Calculated properties

Formula & Space group & System & Functional & Remark & Result & measured \\
\hline
ZrSSe & R3m & - & DFT-PBE & doubtful: differences from other cells or methods may come from unequal k-meshes, smearings or other settings & G$_{Hill}$ 24.15 GPa; VRH-averaged elastic modulus E 59.43 GPa; C$_{11}$ 73.71 GPa; C$_{12}$ 20.98 GPa; C$_{13}$ 16.29 GPa; C$_{33}$ 76.03 GPa & - \\
Co$_3$Cu$_5$ & P2/m & - & SevenNet-0 (machine-learned potential) & - & G$_{Hill}$ 46.40 GPa; VRH-averaged elastic modulus E 127.2 GPa; Poisson's ratio (Hill) 0.370; aggregate compressional wave velocity V$_P$ 5.028 km/s; v$_t$ (polycrystal) 2.281 km/s; Debye temperature from elastic constants 339.1 K & - \\
MgLuIn3Ga3 & P-4m2 & - & PET-OMat-S (machine-learned potential) & - & G$_{Hill}$ 13.30 GPa; VRH-averaged elastic modulus E 36.79 GPa; C$_{11}$ 79.30 GPa; C$_{12}$ 44.86 GPa; C$_{13}$ 38.03 GPa; C$_{33}$ 75.13 GPa & - \\
Cu2O & Pn-3m & - & DFT-PBE & - & G$_{Hill}$ 7.48 GPa; VRH-averaged elastic modulus E 21.96 GPa; C$_{11}$ 124.5 GPa; C$_{12}$ 106.1 GPa; C$_{44}$ 6.51 GPa & shear modulus 10.35 GPa (cuprite), Young's modulus 30.12 GPa (cuprite, 293 K), C11 121 GPa (cuprite, simple cubic, quoted earlier experiment), C12 105 GPa (cuprite, simple cubic, quoted earlier experiment), C44 12.1 GPa (pulse-echo) \\
YScN$_2$ & P4/mmm & - & DFT-PBEsol & - & G$_{Hill}$ 140.9 GPa; VRH-averaged elastic modulus E 337.7 GPa; C$_{11}$ 372.4 GPa; C$_{12}$ 93.75 GPa; C$_{13}$ 90.91 GPa; C$_{33}$ 380.7 GPa & - \\
wurtzite boron phosphide & P6$_3$mc & - & BLYP & - & G$_{Hill}$ 160.0 GPa; VRH-averaged elastic modulus E 353.1 GPa; C$_{11}$ 382.1 GPa; C$_{12}$ 45.55 GPa; C$_{13}$ 15.03 GPa & BP (F-43m): shear modulus 136 GPa, Young's modulus 324 GPa \\
ordered Mg$_{0.5}$Zn$_{0.5}$SnO$_3$ & R3 & - & SevenNet-0 (machine-learned potential) & - & G$_{Hill}$ 51.06 GPa; VRH-averaged elastic modulus E 136.9 GPa; C$_{11}$ 254.9 GPa; C$_{12}$ 124.8 GPa; C$_{13}$ 89.01 GPa; C$_{33}$ 194.2 GPa & - \\
Hg$_2$ZnTe$_3$ & C2 & - & DFT-PBE & - & G$_{Hill}$ 10.70 GPa; VRH-averaged elastic modulus E 26.36 GPa; Poisson's ratio (Hill) 0.232; aggregate compressional wave velocity V$_P$ 2.038 km/s; v$_t$ (polycrystal) 1.204 km/s & - \\
Ga$_5$Sb$_4$Bi & I-4m2 & - & PET-OMAD-S (machine-learned potential) & - & G$_{Hill}$ 23.85 GPa; VRH-averaged elastic modulus E 61.08 GPa; C$_{11}$ 82.83 GPa; C$_{12}$ 20.24 GPa; C$_{13}$ 36.06 GPa; C$_{33}$ 67.51 GPa & - \\
MgO (magnesium oxide) & - & - & DFT (r2SCAN) & - & G$_{Hill}$ 138.1 GPa; VRH-averaged elastic modulus E 326.6 GPa; C$_{11}$ 321.0 GPa; C$_{12}$ 96.32 GPa; C$_{44}$ 158.6 GPa & shear modulus 130 GPa (rock salt, 293 K), Young's modulus 300 GPa (298 K), C11 297.1 GPa (rock salt, single crystal, 293 K), C12 95.6 GPa (periclase), C44 148 GPa (periclase, single crystal, 298 K) \\
ordered Mg$_{0.5}$Zn$_{0.5}$Se$_{0.25}$Te$_{0.75}$ & Fmm2 & - & PET-OMAD-S (machine-learned potential) & - & G$_{Hill}$ 16.70 GPa; VRH-averaged elastic modulus E 44.40 GPa; Poisson's ratio (Hill) 0.329; aggregate compressional wave velocity V$_P$ 3.773 km/s; v$_t$ (polycrystal) 1.904 km/s; Debye temperature from elastic constants 207.2 K & - \\
ordered InCl$_{0.5}$Br$_{0.5}$ & R-3m & - & WC & - & G$_{Hill}$ 5.93 GPa; VRH-averaged elastic modulus E 16.43 GPa; C$_{11}$ 32.85 GPa; C$_{12}$ 16.65 GPa; C$_{13}$ 22.45 GPa & - \\
SrRuO$_2$S & P4/mmm & - & MACE-MPA-0 (machine-learned potential) & - & G$_{Hill}$ 23.23 GPa; VRH-averaged elastic modulus E 64.38 GPa; C$_{11}$ 173.8 GPa; C$_{12}$ 164.0 GPa; C$_{13}$ 62.45 GPa; C$_{33}$ 77.83 GPa & - \\
InAlBi2 & Pmmm & - & PET-MAD-S 1.6 (machine-learned potential) & - & G$_{Hill}$ 21.10 GPa; VRH-averaged elastic modulus E 55.57 GPa; Poisson's ratio (Hill) 0.317; aggregate compressional wave velocity V$_P$ 3.070 km/s; v$_t$ (polycrystal) 1.591 km/s; Debye temperature from elastic constants 174.9 K & - \\
CeZrNi$_4$ & F-43m & - & PET-OMat-S (machine-learned potential) & - & G$_{Hill}$ 43.29 GPa; VRH-averaged elastic modulus E 116.9 GPa; C$_{11}$ 175.3 GPa; C$_{12}$ 108.1 GPa; C$_{44}$ 51.26 GPa & - \\
ScSb (scandium antimonide) & Fm-3m & in the ScBi lattice & PET-OMAD-S (machine-learned potential) & - & G$_{Hill}$ 32.12 GPa; VRH-averaged elastic modulus E 80.20 GPa; C$_{11}$ 123.3 GPa; C$_{12}$ 18.12 GPa; C$_{44}$ 22.83 GPa & - \\
CrVSb$_2$ & P-3m1 & - & PET-OMat-S (machine-learned potential) & - & G$_{Hill}$ 34.94 GPa; VRH-averaged elastic modulus E 88.92 GPa; C$_{11}$ 88.52 GPa; C$_{12}$ 53.99 GPa; C$_{13}$ 51.56 GPa; C$_{33}$ 94.85 GPa & - \\
ordered Si$_{0.5}$Ge$_{0.5}$ & P3m1 & - & Tersoff (force field) & - & G$_{Hill}$ 55.84 GPa; VRH-averaged elastic modulus E 137.8 GPa; C$_{11}$ 165.7 GPa; C$_{12}$ 53.24 GPa; C$_{13}$ 40.32 GPa; C$_{33}$ 176.6 GPa & - \\
CdSnS$_2$ & R-3m & - & DFT-PBEsol & - & G$_{Hill}$ 27.84 GPa; VRH-averaged elastic modulus E 74.03 GPa; C$_{11}$ 112.5 GPa; C$_{12}$ 55.02 GPa; C$_{13}$ 55.88 GPa & - \\
GeSi$_7$C$_7$Sn & P3m1 & - & GFN1-xTB (tight binding) & - & G$_{Hill}$ 93.41 GPa; VRH-averaged elastic modulus E 237.4 GPa; C$_{11}$ 316.1 GPa; C$_{12}$ 92.19 GPa; C$_{13}$ 91.90 GPa; C$_{33}$ 372.7 GPa & - \\
HfTeF$_2$ & P4/mmm & - & TPSS & - & G$_{Hill}$ 39.82 GPa; VRH-averaged elastic modulus E 103.1 GPa; C$_{11}$ 218.5 GPa; C$_{12}$ 9.91 GPa; C$_{13}$ 10.72 GPa & - \\
Mg$_2$PCl & R3m & - & vdW-DF-cx & - & G$_{Hill}$ 9.95 GPa; VRH-averaged elastic modulus E 26.93 GPa; C$_{11}$ 68.94 GPa; C$_{12}$ 41.73 GPa; C$_{13}$ 16.75 GPa & - \\
1T-hafnium diselenide & P-3m1 & - & PBE+D3(BJ) & - & G$_{Hill}$ 26.94 GPa; VRH-averaged elastic modulus E 64.89 GPa; C$_{11}$ 120.2 GPa; C$_{12}$ 23.43 GPa; C$_{13}$ 8.83 GPa & - \\
TiNbAl$_6$ & C2/m & - & PET-MAD-S 1.6 (machine-learned potential) & - & G$_{Hill}$ 92.25 GPa; VRH-averaged elastic modulus E 216.2 GPa & - \\